According to r²SCAN, rhombohedral lanthanum scandium aluminum oxide (LaScAl₂O₆) (space group R32) has an electron effective mass of 2.19 electron masses.

Experiment gives unstrained AuSn (P63/mmc) a volume of 22.35 Å³/atom (diffraction). At the LAK level, δ-AuSn (space group P6₃/mmc) (-1% strain applied along the [11-20] axis) shows a volume of 25 Å³ per atom.

In experiments on Zn3As2 (Pn-3m) at ambient pressure, the volume is 19.61 Å³/atom (diffraction). At the GGA-PBEsol level, Zn3As2 (space group Pn-3m) (at 6 GPa) shows a volume of 18 Å³ per atom.

According to r²SCAN, monoclinic Ni-Au-In compound NiAuIn₂ (space group P2/m) ((100) in-plane biaxial strain of +1.5%) has a density of states within about 0.4 eV of the Fermi level of 0.362 states/eV per atom.

At the PET-OMat-S+D3(BJ) (machine-learned potential) level, tetragonal hafnium selenide (HfSe₂) (space group P4₂/nmc) (at p = 1 GPa) shows a volume of 23 Å³ per atom.

At the MACE-MPA-0 (machine-learned potential) level, Mn2AlGa2 (space group Cmmm) shows a volume of 14 Å³ per atom.

At the GGA-PBEsol level, W3MoO12 (space group Pmm2) (-1.5% uniaxial strain along [001]) shows a lattice constant a of 5.334 Å, a lattice constant b of 10.67 Å, a lattice constant c of 3.878 Å, a density of 6.314 g/cm³, a mean distance to the nearest neighbour of 1.830 Å and a shortest distance from Mo to its first shell of neighbours of 1.722 Å.

According to PBEsol+D3, rhombohedral InSbSe₃ (space group R3m) ((0001) in-plane biaxial strain of -1.5%) has a hole mass (harmonic mean over directions) of 0.284 m_e, an energy relative to the unstrained cell of 3.440 meV/atom and a mean in-plane stress, positive in tension of -1.460 GPa.

According to GGA-PBEsol, AgGaSeTe (space group Cc) (+2.4% biaxial strain in the (001) plane) has a longest distance from Se to its first shell of neighbours of 2.632 Å and a strain normal to the (001) plane of -3.457 %.

At the GGA-PBE level, a freestanding sheet of GeBi₂Se₂Te₂ shows a calculated smallest direct gap of 0.718 eV.

At the SevenNet-l3i5 (machine-learned potential) level, tetragonal sodium lanthanum titanium oxide (NaLaTi₂O₆) (space group P4/mmm) shows a lowest optical phonon at the zone centre (negative if imaginary) of -57.60 cm⁻¹.

At the r²SCAN level, orthorhombic SrGeVO₄ (space group Pnma) shows a largest spin moment on one atom of 2.620 μB.

Experiment gives MgO (Fm-3m) a band gap of 7.8 eV (direct). According to TPSS, cubic magnesium oxide (MgO) (space group Fm-3m) has a calculated band gap of 5.1 eV.

At the PET-OMat-S (machine-learned potential) level, Pb2TeS (space group R-3m) shows a volume of 31 Å³ per atom.

According to LAK, Heusler TiFe₂Sn (space group Fm-3m) ((001) in-plane biaxial strain of +1%) has an energy relative to the unstrained cell of 3.633 meV/atom and a mean in-plane stress, positive in tension of 4.185 GPa.

At the PET-OMAD-S (machine-learned potential) level, Cd2SeTe (space group R3m) (-1% biaxial strain in the (0001) plane) shows an energy relative to the unstrained cell of 1.492 meV/atom and a mean in-plane stress, positive in tension of -0.770 GPa.

In experiments on SrHfO3 (cubic perovskite, Pm-3m), the band gap is 6.1 eV. At the HSE06@PBE level, tetragonal strontium hafnium oxide (SrHfO₃) (space group P4/mbm) shows a calculated band gap of 5.5 eV.

According to r²SCAN, ScSi2NbO8 (space group I-4m2) has a lattice constant a of 6.496 Å, a lattice constant c of 5.921 Å, a density of 4.280 g/cm³, a mean distance to the nearest neighbour of 1.698 Å, a shortest distance from Sc to its first shell of neighbours of 2.101 Å and a longest distance from Sc to its first shell of neighbours of 2.295 Å.

At the MACE-MPA-0 (machine-learned potential) level, CoNiSi2Bi2 (space group R3m) shows a lowest optical phonon at the zone centre (negative if imaginary) of 47.14 cm⁻¹.

According to MACE-MPA-0 (machine-learned potential), hexagonal Mn-Fe-Pt compound MnFe₂Pt (space group P-6m2) has a bulk modulus of 140 GPa.

According to r²SCAN, tetragonal Ruddlesden-Popper Sr₃Hf₂O₇ (+1.6% (001) biaxial strain, out-of-plane dimension fixed) has an electron effective mass of 0.53 electron masses.

According to r2SCAN+rVV10, rhombohedral magnesium gallium phosphide (MgGa₅P₄) (space group R3m) (remark: doubtful: it includes the strain energy of another functional's geometry) has a formation energy of -0.3 eV per atom.

At the GGA-PBEsol level, tetragonal lead zirconium niobium oxide (Pb₂ZrNbO₆) (space group P4/mmm) shows a lattice constant a of 5.786 Å, a lattice constant c of 4.094 Å, a density of 8.416 g/cm³, a mean distance to the nearest neighbour of 2.191 Å and a shortest distance from Pb to another atom of 2.893 Å.

According to r2SCAN+rVV10, MnFePtPd (space group Pmmm) (on the lattice of MnFePtNi) has a density of states within about 0.4 eV of the Fermi level of 0.533 states/eV per atom and a largest spin moment on one atom of 3.609 μB.